DFT results

Formula & Symmetry & Case & lab value & Functional & Remark & Result \\
\hline
AlB2As3 & P-3m1 & - & - & PBE+D3(BJ) & - & a 3.358 Å; unit cell dimension c 19.87 Å; density 4.678 g/cm3; avg. NN distance r_NN 2.082 Å; minimum first-shell coordination distance d_min of Al 2.118 Å; longest center-to-vertex distance in the Al coordination polyhedron 2.118 Å \\
W2PtGa5 & P4/mmm, #123 & - & - & GGA-PBEsol & - & cell volume per atom 15.1 Å³/atom \\
L12 PdCu3 & Pm-3m, #221 & - & volume 12.56 Å³/atom (diffraction) & LDA+SOC & - & cell volume per atom 11.8 Å³/atom \\
RuCo2Al & Fm-3m, #225 & - & - & GGA-PBEsol & - & stiffness matrix element C12 189.9 GPa; stiffness matrix element C44 141.2 GPa; maximum local spin moment 1.463 Bohr magnetons; intraband plasma frequency ω_p (isotropic average) 4.810 eV; product of resistivity and electron mean free path, averaged over directions 8.801 10⁻¹⁶ Ω m²; ν_VRH 0.326 \\
purple plague (AuAl2) & Fm-3m, #225 & uniaxial strain ∥ [111]: +1% & - & EAM (force field) & - & strain energy -0.754 meV/atom; uniaxial stress (tension positive) -1.181 GPa \\
CuGaO2 & P3m1 & - & - & WC & - & electronic density of states near the Fermi level (within about 0.2 eV) 0.410 states/eV per atom; mean Fermi speed 1.238 10⁵ m/s; maximum local spin moment 0.000 Bohr magnetons \\
SbF3 & Fm-3m, #225 & - & - & HSE06@PBE & - & calculated minimum direct energy gap 5.291 eV \\
SnSi7 & P-43m & +1% biaxial strain in the (001) plane & - & MACE-MPA-0 (machine-learned potential) & - & strain energy 1.690 meV/atom; average in-plane stress (σ_xx + σ_yy)/2 (tensile > 0) 1.211 GPa \\
YNbO4 & P-4m2, #115 & pressure: 15 GPa & YNbO4 (monoclinic fergusonite, C2/c) at ambient pressure: band gap 4.55 eV (powder, UV-vis diffuse reflectance) & GGA-PBEsol & - & calculated energy band gap 1.56 eV \\
IrPt2NiSi4 & Pm, #6 & (001) in-plane biaxial strain of -3% & - & PET-OMat-S (machine-learned potential) & - & strain energy 26.70 meV/atom; average in-plane stress (σ_xx + σ_yy)/2 (tensile > 0) -10.22 GPa \\
CrN & P-6m2, #187 & - & CrN (Fm-3m): volume 8.92 Å³/atom (diffraction) & GGA-PBEsol & - & cell volume per atom 7.8 Å³/atom \\
W2Ta2GeSi7 & Pm, #6 & - & - & MACE-MPA-0 (machine-learned potential) & - & cell volume per atom 14.1 Å³/atom \\
ThCo2H2 & P6/mmm & - & - & PET-OMat-S (machine-learned potential) & - & cell volume per atom 11.3 Å³/atom \\
HgMg3S2Se2 & P3m1, #156 & - & - & WC & - & calculated minimum direct energy gap 1.111 eV \\
Sn3SiO8 & P2, #3 & [100] axis strained by +3%, remaining dimensions unchanged & - & GGA-PBEsol & - & calculated minimum direct energy gap 1.308 eV \\
LiLaVAs2 & Pmmm, #47 & (100) in-plane biaxial strain of +3.6% & - & PET-OMat-S (machine-learned potential) & - & cell volume per atom 20.8 Å³/atom \\
2H-CdI2 & - & - & bulk modulus 18.04 GPa (CdI2 type, 298 K, isothermal, Hill average from single-crystal constants, Brillouin scattering) & r2SCAN+rVV10 & - & bulk modulus B 19 GPa \\
HfNb & P21/m, #11 & - & - & vdW-DF & - & cell volume per atom 20.7 Å³/atom \\
K2CuCl4 & P4/mmm, #123 & - & - & r2SCAN meta-GGA & not the ground state & cell volume per atom 29.3 Å³/atom \\
Ca3P4 & Fdd2, #43 & - & - & GGA-PBEsol & - & directionally averaged hole effective mass (harmonic mean) 1.149 m₀ \\
OsSnO & Pmn21, #31 & - & - & GGA-PBEsol & - & density 11.50 g/cm3; avg. NN distance r_NN 2.104 Å; a 2.885 Å; lattice constant b 5.135 Å; ⟨d⟩ from the O site to its 4 NNs 2.267 Å \\
Al3PAsSb & Cm, #8 & in the unit cell of Ga3PAsSb & - & GGA-PBEsol & - & wavenumber of the lowest-lying optical phonon at the Brillouin zone centre (negative if imaginary) 71.42 cm-1 \\
Sn2SSe & Pmn21, #31 & (010) in-plane biaxial strain of -2% & - & DFT-LDA & - & calculated energy band gap 0.23 eV \\
HfMoN2 & P-6m2, #187 & - & - & PW91 & - & electronic density of states near the Fermi level (within about 0.2 eV) 0.610 states/eV per atom; mean Fermi speed 2.893 10⁵ m/s \\